Calculated properties

Compound	Symmetry	Case	lab value	Method	Result
monoclinic PtSnS2SeTe	Cm	-	-	HSE06+D3(BJ)	energy of mixing from Pt2S2SeTe and Sn2S2SeTe in the Cm structure -30.60 meV/atom
orthorhombic Zn2SiO4	Imma	-	Zn2SiO4 (R-3): volume 12.52 Å³/atom (diffraction)	HISS	volume 10 Å³/atom
tetragonal AlMnSi	I4mm	-	-	LDA	lowest optical phonon at the zone centre (negative if imaginary) 313.6 cm⁻¹
monoclinic InNaAs2O7	C2	-	-	mBEEF	formation energy -1.7 eV/atom
tetragonal ordered Ga0.2In0.8N	I4/m	-	-	SevenNet-l3i5 (machine-learned potential)	shear modulus (Hill average) 89.45 GPa; Young's modulus (Hill average) 228.2 GPa; elastic constant C11 276.4 GPa; elastic constant C12 112.0 GPa; elastic constant C13 117.4 GPa; elastic constant C33 277.9 GPa
trigonal PtHf3S3Se5	P3m1	-	-	vdW-DF2	volume 26 Å³/atom
cubic Ag7Ir	Fm-3m	-	-	WC	density of states within about 0.2 eV of the Fermi level 0.417 states/eV per atom
SrHfF6	Fm-3m	-	-	mBEEF	theoretical band gap 7.6 eV
ZrCr2SiC4	P3m1	on the lattice of TiCr2SiC4	-	r2SCAN	mean distance to the nearest neighbour 1.901 Å; mean distance from the Zr site to its 4 nearest neighbours 2.105 Å
MgHfSe3	R-3	-	-	PBEsol+SOC	volume 23 Å³/atom
cubic ZnLa	Pm-3m	-	-	rev-vdW-DF2	bulk modulus 49 GPa
orthorhombic Pd3Au	Pmm2	-	-	r2SCAN	density of states within about 0.2 eV of the Fermi level 1.594 states/eV per atom; mean Fermi velocity 2.232 10⁵ m/s
Ag2PbGeCl6	R3	-	-	HSE06	theoretical band gap 4.3 eV
monoclinic Ti3Pb2O8	C2/m	-	-	SevenNet-l3i5 (machine-learned potential)	volume 14 Å³/atom
InGaAl2N4	P-42m	+2.4% biaxial strain in the (110) plane	-	MN15	theoretical band gap 4.4 eV
trigonal Ga2FeO4	P-3m1	-	-	r2SCAN+rVV10	volume 11 Å³/atom